Computed values

Tl2Hg3Te4 (space group C2/c) (geometry optimized at the r²SCAN+rVV10 level) was studied in DD-r²SCANH with spin-orbit coupling, where its calculated least direct gap equals 1.16 eV. As measured, Tl2Hg3Te4 (C2/c) has an optical gap of 0.9 eV (at an unstated temperature).